First-principles data

Crystal, Space group, Case, Theory, Remark, Result, observed
K2La2Zn13, R-3m, -, r²SCAN+rVV10, -, magnetic moment 0.00 μB per atom, -
Cs8Hf2Zr2Ti11GeO35Te, P1, -, DFT (r2SCAN), -, elastic modulus (E) 66 GPa, -
Cs2C12Te3, P2/m, -, r²SCAN+rVV10, -, mean atomic volume 21.3 Å3/atom, -
monoclinic barium orthotitanate, -, neutral v_O defect, r²SCAN+U, -, vacancy-induced Δμ_tot 0.00 Bohr magnetons, -
Rb3NbO4(011) slab, Pnma, -, DFT (r2SCAN), -, surface formation energy 0.31 J/m^2, -
Ag2ZnSiS4, Pc, -, DFT (r2SCAN), -, compression modulus 67 GPa, -
Ag18TcOI4F16, P2/m, -, DFT (r2SCAN), the magnetic order is undecided, magnetic moment 0.07 μB per atom, -
scandium molybdate, P-42_1m, -, DFT (r2SCAN), -, magnetic moment 0.00 μB per atom, -
Mn4ScN5, Immm, -, DFT (r2SCAN), -, shear modulus μ 124 GPa; elastic modulus (E) 308 GPa, -
Ag2MgSn2Cl8, C2, -, r²SCAN+rVV10, -, ρ 4.07 g cm⁻³; energy relative to competing phases 21 meV atom⁻¹; cohesive energy (E_coh) 3.23 eV atom⁻¹, -
Gd4Cu2O(105) slab, I4/mmm, -, DFT (r2SCAN), -, E_vac − E_F 2.88 eV, -
Ti4WSi5As5, P4/n, "(001) surface, slab: large", RPBE, -, hydrogen adsorption energy calculated with the RPBE functional -0.04 eV; RPBE E_ad(OH) 0.13 eV; H adsorption energy minus OH adsorption energy (RPBE) -0.17 eV, -
Rh5IrSe8, P2, -, DFT (r2SCAN), -, shear modulus μ 61 GPa; elastic modulus (E) 160 GPa, -
Ta17SbN30, Amm2, -, DFT (r2SCAN), -, magnetic moment 0.00 μB per atom, -
Cd2P2Se6, R-3, -, r²SCAN+rVV10, -, ρ 5.08 g cm⁻³; cohesive energy (E_coh) 3.00 eV atom⁻¹, "density = 5.2 g/cm³ (rhombohedral, calculated from X-ray cell)"
Os3Ga2Ge3, P-4n2, -, DFT (r2SCAN), -, heat of formation -0.10 eV atom⁻¹, -
NiRh3, P63/mmc, (0001) surface, RPBE, -, nitrogen adsorption energy calculated with the RPBE functional -0.32 eV; oxygen adsorption energy calculated with the RPBE functional 0.44 eV; RPBE adsorption energy difference E_ads(N) − E_ads(O) -0.76 eV, -
Sm2HfN3, P2_1/m, -, DFT (r2SCAN), -, heat of formation -1.84 eV atom⁻¹, -
NaSr4SiS4, I-4, -, DFT (r2SCAN), -, magnetic moment 0.00 μB per atom, -
CsCu6O8, Pmmm, -, DFT (r2SCAN), -, mean atomic volume 14.8 Å3/atom, -
NiTi2O6, P4_2/mnm, -, r²SCAN+U, -, mean atomic volume 9.9 Å3/atom, -
KBa4O4, I4/m, -, DFT (r2SCAN), -, shear modulus μ 23 GPa; elastic modulus (E) 60 GPa, -
Sr6Ru3O14, P3, -, hybrid DFT (HSE06), -, "computed smallest direct band-gap energy E_g,dir 0.86 eV", -
Ti3Mo2Tc2, R-3m, -, the RPA on formation and cohesion (on r²SCAN's orbitals), from hcp Ti, compound formation energy from RPA total energies -0.36 eV atom⁻¹, -
YSbI6, R3, -, an optimally tuned hybrid (PBE-based), -, tuned percentage of short-range HF exchange 39.4 %; position variance ⟨r²⟩ − ⟨r⟩² of the tuning Wannier function 2.37 Å², -
barium orthogermanate, Pnma, -, hybrid DFT (HSE06), -, computed bandgap energy 5.93 eV, -
silver ditungstate, Fd-3m, -, r²SCAN+U, -, mean atomic volume 12.5 Å3/atom, Ag2W2O7 (P-1): volume = 13.88 Å³/atom (diffraction)
V2W3Sn, I4/mmm, -, DFT (r2SCAN), -, heat of formation -0.05 eV atom⁻¹, -
2H-LiTaS2, P6_3/mmc, -, DFT (r2SCAN), -, heat of formation -1.41 eV atom⁻¹, -
HfNiH3, Cmcm, -, DFT (r2SCAN), -, ρ 10.45 g cm⁻³; energy relative to competing phases -88 meV atom⁻¹; cohesive energy (E_coh) 4.04 eV atom⁻¹; electronic density of states at the Fermi level N(E_F) 0.22 per eV per atom, -
CsAg2I3, Pnma, -, r²SCAN+rVV10, -, heat of formation -0.79 eV atom⁻¹, -
RbBaZnIO6, F-43m, -, DFT (r2SCAN), -, ε_elec from r2SCAN 4.37, -